Calculated properties

formula & space group & system & functional & remark & result & measured \\
\hline
rhombohedral BaSrF$_{2}$Cl$_{2}$ & R-3m, rhombohedral & - & PBE & - & calculated band gap 3.95 eV & - \\
tetragonal MnFePd$_{3}$Ni$_{3}$ & P-4m2, tetragonal & ε$_{biax}$ = -1.6% in the (100) plane & PET-OMat-S (machine-learned potential) & - & ΔE vs. the undeformed cell 4.043 meV per atom; mean in-plane stress σ$_{∥}$ (positive = tensile) -3.237 GPa & - \\
BC8 Sn & - & - & r²SCAN & - & V/N 32.2 Å3/atom & Sn (I41/amd): volume = 27.05 Å³/atom (diffraction) \\
TaWSe4 & P-6m2 & +2% uniaxial strain along [11-20] & optB88-vdW & - & near-Fermi-level density of states (DOS, window half-width ≈ 0.2 eV) 0.437 states/eV per atom & - \\
Na4SrSe2I2 & P4/mmm & - & PBEsol & - & θ$_{D}$ from elastic constants 133.8 K & - \\
orthorhombic Ge$_{2}$SSe & Pmn2$_{1}$, orthorhombic & - & rev-vdW-DF2 & - & lowest optical-branch frequency at the BZ center (negative for an imaginary mode) 34.99 cm^-1 & - \\
monoclinic Pb$_{3}$SO$_{6}$ & P2$_{1}$/m, monoclinic & - & r2SCAN+rVV10 & doubtful: it includes the strain energy of another functional's geometry & formation energy per atom -1.58 eV/atom & formation enthalpy = -334.4 kcal/mol, or -1.45 eV/atom (298 K) \\
A15 Cr$_{3}$Pt & - & Pm-3n starting configuration & rVV10 & - & V/N 12.9 Å3/atom & volume = 13.08 Å³/atom (diffraction) \\
w-BN & - & under biaxial strain of +1.6% in the (10-10) plane, other dimensions fixed & PBEsol & - & static dielectric constant κ 7.0 & unstrained BN (phase not stated): static permittivity = 7.1 \\
B1 MgO & - & - & rigid-ion Morse (force field) & - & V/N 9.5 Å3/atom & volume = 9.34 Å³/atom (diffraction) \\
trigonal Mg$_{2}$ZnO$_{3}$ & P-3m1, trigonal & -1.5% [0001] uniaxial strain, lateral dimensions fixed & r²SCAN & - & calculated smallest direct gap 4.123 eV & - \\
monoclinic Sn$_{3}$SiGe$_{4}$ & Cm, monoclinic & ε$_{biax}$ = -1% in the (001) plane & PBE & - & ΔE vs. the undeformed cell 1.845 meV per atom; mean in-plane stress σ$_{∥}$ (positive = tensile) -0.969 GPa & - \\
trigonal B$_{2}$AlAsSb$_{2}$ & P3m1, trigonal & - & PBE+D3(BJ) & - & V/N 19.5 Å3/atom & - \\
monoclinic Ti$_{5}$HfCN$_{5}$ & Cm, monoclinic & under uniaxial strain of +1% in the [100] direction & PBE & - & V/N 10.2 Å3/atom & - \\
Ga3Al3As5Sb & P3m1 & - & PBE & - & lattice parameter a 4.119 Å; lattice parameter c 20.20 Å; D$_{calc}$ 4.400 g/cc; mean nearest-neighbor separation 2.500 Å & - \\
tetragonal InGa$_{2}$AlP$_{4}$ & P-4m2, tetragonal & - & PBEsol & - & lattice parameter a 3.923 Å; lattice parameter c 11.14 Å; D$_{calc}$ 3.924 g/cc; mean nearest-neighbor separation 2.387 Å; smallest first-neighbour distance of gallium 2.365 Å; largest Ga–ligand distance in the first coordination shell 2.376 Å & - \\
rhombohedral LiBiZr$_{2}$O$_{6}$ & R3, rhombohedral & - & AM05 & - & directional harmonic mean hole mass ⟨1/m$_{h}$*⟩⁻¹ 2.961 m0 & - \\
monoclinic W$_{5}$Ge$_{4}$Si$_{6}$ & Cm, monoclinic & ε$_{biax}$ = -1% in the (001) plane & PBEsol & - & lattice parameter a 12.45 Å; cell length b 3.213 Å; lattice parameter c 10.31 Å; D$_{calc}$ 11.10 g/cc; mean nearest-neighbor separation 2.597 Å; smallest first-neighbour distance of germanium 2.594 Å & - \\
orthorhombic In$_{4}$AsSb$_{3}$ & Cmmm, orthorhombic & - & r²SCAN & - & near-Fermi-level density of states (DOS, window half-width ≈ 0.2 eV) 0.521 states/eV per atom & - \\
tetragonal Sc$_{2}$TaNbO$_{8}$ & I-4, tetragonal & ε$_{biax}$ = -1% in the (001) plane & PBEsol & - & directional harmonic mean hole mass ⟨1/m$_{h}$*⟩⁻¹ 1.582 m0; ΔE vs. the undeformed cell 3.109 meV per atom; mean in-plane stress σ$_{∥}$ (positive = tensile) -4.730 GPa & - \\
orthorhombic Mg$_{6}$SnS$_{4}$Te$_{3}$ & Immm, orthorhombic & ε$_{biax}$ = -0.5% in the (001) plane & PBE+D3(BJ) & - & calculated band gap 0.00 eV & - \\
monoclinic FeZn$_{13}$ & C2/m, monoclinic & ε$_{biax}$ = +1.5% in the (001) plane & PBEsol & - & V/N 13.9 Å3/atom & unstrained FeZn13 (C2/m): volume = 14.66 Å³/atom (293 K, diffraction) \\
TaWMoS$_{6}$ & - & ultrathin sheet & LDA & - & electron work function 5.99 eV & - \\
Ga3AlPAs3 & Cm & +2.4% biaxial strain in the (010) plane & PBE0@PBE & - & calculated band gap 2.00 eV & - \\
hexagonal NbSTe & P-6m2, hexagonal & - & r2SCAN+rVV10 & - & near-Fermi-level density of states (DOS, window half-width ≈ 0.2 eV) 1.093 states/eV per atom & - \\
tetragonal Na$_{2}$Zn$_{2}$SiSe & P4mm, tetragonal & - & PBEsol & - & B$_{0}$ 39 GPa & - \\
orthorhombic Ca$_{2}$TiSnO$_{6}$ & Amm2, orthorhombic & - & LDA+U & doubtful & average electron effective mass 1.06 m0 & - \\
hexagonal WMo$_{2}$N$_{3}$ & P-6m2, hexagonal & - & MACE-MPA-0 (machine-learned potential) & - & lowest optical-branch frequency at the BZ center (negative for an imaginary mode) 70.54 cm^-1 & - \\
orthorhombic Hf$_{2}$ZrTi$_{2}$N$_{5}$ & Imm2, orthorhombic & - & PBEsol & - & lattice parameter a 3.110 Å; cell length b 4.416 Å; lattice parameter c 15.56 Å; D$_{calc}$ 9.540 g/cc; mean nearest-neighbor separation 2.167 Å; smallest first-neighbour distance of hafnium 2.186 Å & - \\
hexagonal Al$_{2}$SeS & P6$_{3}$mc, hexagonal & - & PET-OMat-S+D3(BJ) (machine-learned potential) & - & C$_{44}$ 8.77 GPa; Poisson's ratio ν$_{H}$ in the Hill approximation 0.256 & - \\
C14 Laves phase TiFe2 & P63/mmc & +1% biaxial strain in the (11-20) plane & PBEsol & - & V/N 11.9 Å3/atom & unstrained TiFe2 (P63/mmc): volume = 13.00 Å³/atom (diffraction) \\
monoclinic Y$_{2}$Fe$_{3}$SiGe$_{4}$ & C2/c, monoclinic & - & PBE & - & formation energy per atom -0.52 eV/atom & - \\